DFT (PBEsol) run on cubic SrCaAlTaO₆ in F4̄3m, No. 216 finished: V/N = 11.5 Å³/atom
PBEsol+SOC run on tetragonal Ti₃Ag₄ in I4/mmm, No. 139 finished: magnetic moment per atom = 0.09 μB/atom
Tersoff (force field) run on wurtzite SiGe, +1.2% [112̄0]/[0001] shear strain (remark: without LO-TO splitting) finished: highest Γ-point phonon frequency = 449 cm-1; vs experiment: Si0.5Ge0.5 (diamond-type random alloy, Fd-3m): highest zone-centre phonon 490 cm⁻¹ (film, 300 K, Raman scattering)
DFT (r2SCAN) run on monoclinic LiO₈ in Cm, No. 8, +1.5% [010]/[100] shear strain (remark: without LO-TO splitting) finished: highest Γ-point phonon frequency = 1540 cm-1
DFT (PBEsol) run on tetragonal Na₂Bi₂O₂SSe in P4mm, No. 99, under uniaxial strain of +1.5% in the [001] direction, other dimensions fixed (remark: without LO-TO splitting) finished: highest Γ-point phonon frequency = 432 cm-1
PET-OMat-S (machine-learned potential) run on orthorhombic NbMoAl in Imma, No. 74 finished: K0 = 175 GPa
hybrid DFT (HSE06) run on tetragonal YScNb₂Ge₂ in P4mm, No. 99 finished: N(E) within ~0.2 eV of EF = 0.881 states/eV per atom
DFT (PBEsol) run on CsRb2AuF4 in Imm2 (remark: without LO-TO splitting) finished: highest Γ-point phonon frequency = 325 cm-1
r2SCAN+SOC run on rhombohedral Hg₄Zn₃Se₂Te₅ in R3m, No. 160, biaxial ε∥ = +2.4%, (112̄0) plane finished: V/N = 31.4 Å³/atom
PET-OMat-S (machine-learned potential) run on CdMgSSe in Cm finished: enthalpy of formation = -0.98 eV per atom
r2SCAN+SOC run on Mn3Al in Fm-3m (remark: not the ground state; doubtful) finished: N(E) within ~0.2 eV of EF = 0.855 states/eV per atom, largest local spin magnetic moment μ_spin = 3.569 μB, maximum absolute m_orb over all atomic sites = 0.006 μB
MVS run on tetragonal Ge₃Si₂C in I4̄m2, No. 119, +1% (001) biaxial strain, out-of-plane dimension fixed finished: N(E) within ~0.2 eV of EF = 0.013 states/eV per atom
DFT (LDA) run on tetragonal InAlSb₂ in P4̄m2, No. 115, biaxial ε∥ = +1.6%, (001) plane finished: total energy per atom referenced to zero strain = 3.451 meV/atom, ⟨σ∥⟩ (tension positive) = 1.100 GPa
hybrid DFT (HSE06) run on orthorhombic CrAu₅ in Cmmm, No. 65, -2.25% (001) biaxial strain, out-of-plane dimension fixed finished: magnetic moment per atom = 0.00 μB/atom
hybrid DFT (HSE06) run on orthorhombic SbAu₃ in Pmmn, No. 59 finished: theoretical electronic band gap = 0.00 eV
Stillinger-Weber (force field) run on trigonal Cd₂HgTe₃ in P3m1, No. 156 finished: V/N = 33.9 Å³/atom